First-principles data

crystal; space group; system; theory; remark; result; experimental value
K4NiO4; C2/m, monoclinic; -; SCAN+rVV10; doubtful: the gap is so narrow that the bands may be crossed or inverted; calculated energy band gap 0.1 eV; -
Ir5InAl4; P4/mmm; -; DFT (PBEsol); -; "DOS within ~0.2 eV of EF 0.241 states/eV per atom; GH 110.3 GPa; VRH Young's modulus 285.6 GPa; elastic stiffness c11 401.1 GPa; elastic stiffness c12 132.4 GPa; elastic stiffness c13 169.8 GPa"; -
VIr4Pd3; I4/mmm, tetragonal; -; DFT (PBEsol); -; minimum optical phonon frequency ω_min at the Γ point (imaginary modes negative) 94.90 cm^-1; -
L10 PtMn; -; +1.5% strain applied along the [100] axis; HSE06 hybrid DFT; -; calculated energy band gap 0.0 eV; unstrained PtMn (P4/mmm): band gap 0 eV (metallic, no gap)
BaAl2HfO6; R-3; -; MACE-MPA-0+D3(BJ) (machine-learned potential); -; formation energy from the elements -3.3 eV/atom; -
Y3Te2S2; C2/m, monoclinic; -; DFT (PBEsol); -; mean atomic volume 29 A^3/atom; -
NbNi7; P-6m2, hexagonal; -; DFT-LDA; -; formation energy from the elements -0.1 eV/atom; -
NiW; Pm-3m, cubic; -; HSE06 hybrid DFT; -; "DOS within ~0.2 eV of EF 0.512 states/eV per atom; Fermi-surface average of vF 5.365 10⁵ m/s"; -
Sr2LaRuO6; P-1, triclinic; -; WC; -; net magnetic moment μ 0.3 μB per atom; -
WV2S2Se4; P3m1, trigonal; FM ordering; rev-vdW-DF2; -; formation energy from the elements -0.8 eV/atom; -
alpha-Ti; P63/mmc; +0.5% biaxial strain in the (11-20) plane; r2SCAN-L; -; mean atomic volume 17 A^3/atom; unstrained Ti (P63/mmc): volume 17.66 Å³/atom (diffraction)
TiSHI; R3m; -; DSH; -; "lowest photon energy hν with α ≥ 10 μm⁻¹ 2.274 eV; 589 nm reflectivity 34.75 %; n(589 nm) 3.872; absorption index k at 589 nm 0.034; n(193 nm) 1.255; absorption index k at 193 nm 1.772"; -
IrAu7; Fm-3m; -; DFT (PBEsol); -; "ρ 19.67 g/cc; ⟨dNN⟩ 2.862 angstrom; lattice constant a 8.095 angstrom; average Au-site bond length (12 nearest neighbors) 2.862 angstrom"; -
1T-NbS2; -; +2.4% strain applied along the [1-100] axis; r2SCAN+D3(BJ); -; "DOS within ~0.2 eV of EF 0.619 states/eV per atom; Fermi-surface average of vF 4.454 10⁵ m/s; total energy per atom referenced to zero strain 4.646 meV per atom; σ (uniaxial, tension positive) 3.382 GPa"; -
CdHg3MgSe5; Imm2; -; EV93; -; calculated energy band gap 0.5 eV; -
O; C2/m, monoclinic; external pressure of 3 GPa; r2SCAN+D3(BJ); -; mean atomic volume 10 A^3/atom; -
H4Pb2CuO4Br2; P4mm, tetragonal; -; TASK; -; net magnetic moment μ 0.1 μB per atom; -
cubic K3AlF6; -; -; HSE06 hybrid DFT; -; mean atomic volume 16 A^3/atom; -
VCo3Pd2; C2/m, monoclinic; -; PBEsol+DMFT; -; "largest local d moment surviving at long times in the paramagnet 0.684 Bohr magnetons; highest instantaneous on-site magnetic moment of the d electrons 1.945 Bohr magnetons; m*/m_band 1.970"; -
Ag12In3Sn; P4/mmm, tetragonal; -; PET-OMat-S (machine-learned potential); -; "GH 12.58 GPa; VRH Young's modulus 35.73 GPa; elastic stiffness c11 79.25 GPa; elastic stiffness c12 72.35 GPa; elastic stiffness c13 73.04 GPa; elastic stiffness c33 79.65 GPa"; -
Ca2SnO4; Fddd; -; r2SCAN+D3(BJ); -; mean atomic volume 15 A^3/atom; Ca2SnO4 (Pbam): volume 13.02 Å³/atom (diffraction)
LiH4PCO3; P21/c; -1.2% uniaxial strain along [010]; r2SCAN+D3(BJ)-ATM; -; calculated minimum direct band gap 6.754 eV; -
Al3SbAs2; P-3m1, trigonal; P3m1 chemical order, 17% hetero-pairs; DFT (PBEsol); -; formation energy from the elements -0.1 eV/atom; -
SnWS2Se2; P-3m1, trigonal; -; r2SCAN+rVV10; -; DOS within ~0.2 eV of EF 0.241 states/eV per atom; -
SrMnAs; P4/nmm; at 4.5 GPa; r2SCAN meta-GGA; doubtful: the cell isn't fully relaxed; mean atomic volume 22 A^3/atom; -
Sr2MnWO6; P21/c; +2.4% biaxial strain in the (100) plane; HSE06 hybrid DFT; not the ground state; "max. atomic spin moment ms 4.446 Bohr magnetons; total energy per atom referenced to zero strain 10.86 meV per atom; half-trace of the in-plane stress tensor (compression negative) 5.505 GPa"; unstrained Sr2MnWO6 (P21/c): ordered moment 4.54 μB (for Mn, 2.4 K, neutron powder diffraction)
C6H10Cl4N4Sn; P-1, triclinic; external pressure of 4 GPa; TASK; -; calculated minimum direct band gap 2.051 eV; -
orthorhombic tridymite (SiO2); C2221; +5.4% shear strain between [001] and [100]; GLLB-SC; doubtful; harmonic mean of the directional hole effective masses 2.617 mₑ; -
SrRhO3; Imma, orthorhombic; -; r2SCAN meta-GGA; -; formation energy from the elements -1.9 eV/atom; -
Rb2CaCl2Br2; I4/mmm; -; HSE06 hybrid DFT; -; calculated minimum direct band gap 5.840 eV; -
C4H15B11Br6Si; P-1; -; r2SCAN+rVV10; -; formation energy from the elements -0.4 eV/atom; -
Zr6RuCd2; P-62m, hexagonal; -; SCAN; doubtful: it includes the strain energy of another functional's geometry; formation energy from the elements -0.2 eV/atom; -